With r²SCAN+rVV10, we obtain for Ge(NH3)Br2 in Cm, #8 a volume of 18 A^3/atom.
With PBEsol, we obtain for Ba2Nb2O7 in Ima2, #46 a net magnetic moment μ of 0.0 Bohr magnetons per atom.
Calculations on CaCdSn in P-62m, #189 (compare: structure) with LDA yield a calculated LDA band gap of 0.00 eV.
With HSE06, we obtain for LaAuOTe in P4/nmm, #129 a calculated energy band gap of 1.6 eV.
With PBEsol, we obtain for PtPb in P63/mmc an electron-phonon resistivity at 300 K of 16 μΩ cm.
Calculations on Na2LiAgTe2 in Ibam with r²SCAN+rVV10 yield a volume of 29 A^3/atom.
Calculations on RbIBrCl in Pnma, #62 with r²SCAN+rVV10 yield a volume of 34 A^3/atom.
Calculations on Li2AuSn in F-43m, #216 with r2SCAN yield a calculated energy band gap of 0.0 eV.
Calculations on CsLiWO4 in I-4 with r2SCAN yield an E_f of -2.4 eV/atom.
Calculations on LuTiO3 in Pnma, #62 with r²SCAN+U yield a maximum local magnetic moment of 0.68 Bohr magnetons, a volume magnetization μ0M of 0.21 T and an energy change from FM to the most stable non-FM ordering of 4 meV per magnetic atom.
Calculations on SrCd in Pm-3m (no spin) with r2SCAN yield a volume of 33 A^3/atom. Experiment gives SrCd (Pm-3m) a volume of 32.07 Å³/atom (diffraction).
Calculations on MgH3SCl3 in R3m, #160 with r2SCAN yield a D_calc of 2.10 g/cm³ and a formation energy with respect to competing phases of 32 meV per atom.
Calculations on Ti4CNF4 in P2/m, #10 with PBEsol yield a volume of 12 A^3/atom.
With r2SCAN, we obtain for K2ThO3 in C2/m, #12 a volume of 19 A^3/atom.
Calculations on Tl2WO4 in P-3m1 with r²SCAN+rVV10 yield a frequency of the lowest Γ-point optical mode of -77 1/cm and a maximum zone-center phonon frequency with LO-TO splitting of 948 1/cm.
Calculations on CsAgSnF6 in P312, #149 with r2SCAN yield a D_calc of 4.03 g/cm³, a formation energy with respect to competing phases of 22 meV per atom and a crystal binding energy relative to isolated atoms of 3.86 eV/atom.
Calculations on Nd2V2O4(SeO3)4·H2O in C2/c, #15 with r2SCAN yield a volume of 13 A^3/atom. In the lab, Nd2V2O4(SeO3)4·H2O (C2/c) shows a volume of 13.22 Å³/atom (293 K, diffraction).
Calculations on YAuIn in P-62m, #189 with r2SCAN yield a minimum plasma frequency over all directions of 1.73 eV, a maximum directional plasma frequency ωp,max of 5.29 eV, a r.m.s. velocity on the Fermi surface of 5.59 10⁵ m/s, a ρλ of 25.5 10⁻¹⁶ Ω m², a ρ0λ along the optimal transport axis of 10.9 10⁻¹⁶ Ω m² and a product of bulk resistivity and mean free path along the least favourable axis of 76.5 10⁻¹⁶ Ω m².
Calculations on YScS3 in Cmcm, #63 (gap: HSE06, wavelength: 589, thickness: 500) with PBEsol with independent particles and HSE06's gap, where absorption reaches 1 per μm (remark: by direct transitions alone, 1.15 eV above the indirect gap) yield an optical absorption edge taken at α = 1 μm⁻¹ of 2.33 eV.
With HSE06, we obtain for InSbBr6 in C2, #5 a calculated minimum direct energy gap of 3.31 eV.
Calculations on KTaMoO6 in R3m, #160 with LDA yield an E_f of -2.6 eV/atom.
With r2SCAN, we obtain for Pt2HfO6 in P-31m, #162 a D_calc of 10.78 g/cm³, a formation energy with respect to competing phases of 69 meV per atom and a crystal binding energy relative to isolated atoms of 5.48 eV/atom.
With r2SCAN, we obtain for Li2NiRu3Si2 in P-4m2, #115 (wavelength: 633, thickness: 10) a minimum plasma energy over polarizations of 5.40 eV, a spectral reflectance at 633 nm of 66 %, a plasmonic figure of merit −ε′/ε″ at 633 nm of 0.94, a CIE L* of 79, a colour coordinate a* of 5 and a CIE b* of 13.
Calculations on NICl in C2/m, #12 with r²SCAN+rVV10 yield a volume of 30 A^3/atom.